First-principles data

r2SCAN meta-GGA gives trigonal B₈Nb₅S₂ (P-3m1, #164) an enthalpy of formation of -0.86 eV/atom.
DFT (PBE) predicts that cubic Ir₂La (Fd-3m, #227) has a mass per unit volume of 15.00 g/cm³, an energy relative to competing phases of -115 meV/atom, an E_coh per atom of 7.01 eV/atom and a density of states at the Fermi level of 0.37 per eV per atom.
r2SCAN+rVV10 predicts that the (331) facet of cubic IrRa₂ (Fm-3m, #225) has an E_surf of 0.52 J m⁻².
r2SCAN meta-GGA predicts that cubic RaRh₂ (Fd-3m, #227) (remark: the magnetic order is undecided) has a largest local moment of 0.22 μB, a magnetic polarization J of 0.08 T, a spin polarization ratio at the Fermi energy (absolute value) of 36 % and a FM stabilisation energy against the most favourable competing order of 5 meV per magnetic atom.
r2SCAN meta-GGA gives orthorhombic Ir₂W (Immm, #71) a V/N of 14.7 Å^3/atom.
PBEsol predicts that Al2O3: α-Al2O3 with 1 C, 1 N and 1 H added, and 1 Al removed, in charge state −1, structure 385455 has an energy change from the start of -7.34 eV.
HSE06+D3 predicts that tetragonal Al₂CdTe₄ (I-42m, #121) has an enthalpy of formation of -0.50 eV/atom.
r2SCAN gives ZnTe with As impurities at 10^17 cm⁻³, grown at 1000 °C under conditions corresponding to 0.5 on a scale from anion-poor (0) to anion-rich (1) a log₁₀ of the valence-band hole concentration in cm⁻³ of 18.58, an acceptor level E_A of 0.0447 eV, a log10 of the solubility limit in cm⁻³ of 20.23 and a μ − μ_sat of -1.22 eV.
r2SCAN (Freysoldt) predicts that threefold-coordinated oxygen vacancy adjacent to Ti and Sr in HfO₂ at Δμ(O) = −4.5 eV (remark: Fermi level 2 eV below the conduction edge) has a formation energy of 2.37 eV.
r2SCAN+rVV10 predicts that Ca3Sc2Si3O12 (Ia-3d) has a V/N of 11.4 Å^3/atom. Measurements on Ca3Sc2Si3O12 (Ia-3d) find a volume of 11.40 Å³/atom (diffraction).
PET-MAD (on structures that it relaxed, not DFT) predicts that the (210) facet of orthorhombic NiPTi (Pnma, #62) has a NH₃ dissociation barrier starting from the gas-phase molecule, with energies and relaxed structures from a machine-learned interatomic potential of 0.00 eV and an energy barrier for NH₃(ads) dissociation from a machine learning force field (MLFF), with structures optimised by the same model of 1.14 eV.
r2SCAN meta-GGA predicts that tetragonal AuZr₂ (I4/mmm, #139) has a mass per unit volume of 9.93 g/cm³, an energy relative to competing phases of -2 meV/atom, an E_coh per atom of 5.39 eV/atom and a density of states at the Fermi level of 0.42 per eV per atom.
r2SCAN meta-GGA predicts that TbNi4Zn (F-43m) has an enthalpy of formation of -0.35 eV/atom.
PBEsol gives Si: the Si(001) surface with 2 Sn and 1 H added, structure f11c4a an energy change from the start of -0.65 eV.
r2SCAN meta-GGA predicts that orthorhombic Cl₂O₂U (Pnma, #62) has an enthalpy of formation of -2.62 eV/atom. Experiment gives Cl2O2U (Pnma) a formation enthalpy of -1243.9 kJ/mol (298.15 K).
HSE06 hybrid DFT predicts that Sr3BN3 (P63/m) has a theoretical E_g^dir of 1.52 eV.